Simulation summary

WTi3Se5Te2S in P3m1; rVV10; volume 23.2 Å3/atom
Na8HfO6 in R-3; PBE; volume 13.3 Å3/atom
FePtNi in P3m1; EAM (force field); volume 12.1 Å3/atom
InBi in P4/nmm; PBEsol; volume 29.1 Å3/atom; vs experimental value: volume 29.88 Å³/atom (diffraction)